Calculations on triclinic As3H5O10 (#2) with HSE06+D3 yield a calculated direct gap Eg^dir of 5.69 eV, a crystallographic density Dx of 3.56 g/cm3 and a signed distance to the hull of all other phases (positive above) of -11 meV per atom.

With hybrid DFT (HSE06), we obtain for tetragonal HgSiTe4Tl2 (#121) a calculated direct gap Eg^dir of 1.03 eV.

With hybrid DFT (HSE06), we obtain for rhombohedral Bi2S3 (#166) a calculated direct gap Eg^dir of 1.35 eV. As measured, Bi2S3 (Pnma) has a smallest direct gap of 1.7 eV (electrodeposited film).

With optB86b-vdW, we obtain for SbSiTe3 (R-3) a calculated direct gap Eg^dir of 0.36 eV. As measured, SbSiTe3 (R-3) has a band gap of 0.6 eV (powder, optical absorption edge).

With r2SCAN+rVV10, we obtain for Ba2RuH6 (Fm-3m) a calculated direct gap Eg^dir of 2.36 eV.

Calculations on KInO (C2/m) with hybrid DFT (HSE06) yield a calculated direct gap Eg^dir of 1.43 eV.

Calculations on NaScCr2O8 (I-4m2) with hybrid DFT (HSE06) yield a calculated direct gap Eg^dir of 3.24 eV.

With r2SCAN+rVV10, we obtain for monoclinic BaCsP7 (#11) a calculated direct gap Eg^dir of 1.78 eV.

With hybrid DFT (HSE06), we obtain for Cs2Li3Br5 (C2/m) a calculated direct gap Eg^dir of 5.70 eV.

Calculations on cubic GePtTe (#198) with hybrid DFT (HSE06) yield a calculated direct gap Eg^dir of 0.90 eV.

With DFT (r2SCAN), we obtain for RbTl3Br3Cl (Pm-3m) a calculated direct gap Eg^dir of 2.59 eV.

Calculations on chalcopyrite CuFeSe2 with hybrid DFT (HSE06) yield a calculated direct gap Eg^dir of 1.52 eV.

Calculations on RbAlSiO4 (Pna21) with hybrid DFT (HSE06) yield a calculated direct gap Eg^dir of 6.25 eV.

Calculations on RbAu3Se2 (P-3m1) with hybrid DFT (HSE06) yield a calculated direct gap Eg^dir of 2.55 eV.

Calculations on SbOBr (Pnma) with hybrid DFT (HSE06) yield a calculated direct gap Eg^dir of 3.34 eV.

Calculations on demicheleite-(Cl) (BiSCl) (Pnma) with hybrid DFT (HSE06) yield a calculated direct gap Eg^dir of 2.65 eV. Experiment gives it a band gap of 1.89 eV (experimental value quoted from Springer Materials).

With hybrid DFT (HSE06), we obtain for cubic S4TaTl3 (#217) a calculated direct gap Eg^dir of 3.42 eV and a crystallographic density Dx of 6.45 g/cm3. Measurements on S4TaTl3 (I-43m) find a band gap of 2.6 eV.

With hybrid DFT (HSE06), we obtain for ZnGaBO4 (I-4) a calculated direct gap Eg^dir of 5.29 eV, a crystallographic density Dx of 4.72 g/cm3 and a signed distance to the hull of all other phases (positive above) of 12 meV per atom.

Calculations on monoclinic AsClS (#14) with hybrid DFT (HSE06) yield a calculated direct gap Eg^dir of 2.76 eV.

With DFT (PBEsol), we obtain for monoclinic BiKO2 (#15) a calculated direct gap Eg^dir of 1.69 eV.

With hybrid DFT (HSE06), we obtain for orthorhombic Ga3P2Sb (#44) a calculated direct gap Eg^dir of 1.43 eV, a crystallographic density Dx of 4.74 g/cm3 and a signed distance to the hull of all other phases (positive above) of 48 meV per atom. In the lab, Ga3P2Sb (alloy, F-43m) shows a band gap of 1.7 eV (film, spectroscopic ellipsometry).

Calculations on tetragonal Ba2O6TaTl (#87) with hybrid DFT (HSE06) yield a calculated direct gap Eg^dir of 3.99 eV.

Calculations on triclinic CsKMo2S6 (#1) with hybrid DFT (HSE06) yield a calculated direct gap Eg^dir of 2.30 eV.

With hybrid DFT (HSE06), we obtain for rhombohedral Cl6TeTl2 (#148) a calculated direct gap Eg^dir of 3.40 eV.

With hybrid DFT (HSE06), we obtain for monoclinic GeO4W (#13) a calculated direct gap Eg^dir of 3.14 eV.

Calculations on AlNbO4 (P2/c) with hybrid DFT (HSE06) yield a calculated direct gap Eg^dir of 4.90 eV.

With hybrid DFT (HSE06), we obtain for trigonal AsHSrZn (#156) a calculated direct gap Eg^dir of 2.03 eV, a crystallographic density Dx of 5.08 g/cm3 and a signed distance to the hull of all other phases (positive above) of -71 meV per atom.

Calculations on trigonal BrCuHf2Se4 (#164) with HSE06+D3 yield a calculated direct gap Eg^dir of 1.57 eV, a crystallographic density Dx of 7.29 g/cm3 and a signed distance to the hull of all other phases (positive above) of 50 meV per atom.

With hybrid DFT (HSE06), we obtain for Li2Ga2TeSe3 (C2) a calculated direct gap Eg^dir of 2.99 eV.

With hybrid DFT (HSE06), we obtain for cubic AsLa4P3 (#221) a calculated direct gap Eg^dir of 0.08 eV.

With hybrid DFT (HSE06), we obtain for monoclinic AsS2Tl (#9) a calculated direct gap Eg^dir of 1.99 eV. Experiment gives AsS2Tl (lorandite, P21/c) a band gap of 1.8 eV.

Calculations on tetragonal CsF3Sr (#140) with hybrid DFT (HSE06) yield a calculated direct gap Eg^dir of 8.59 eV.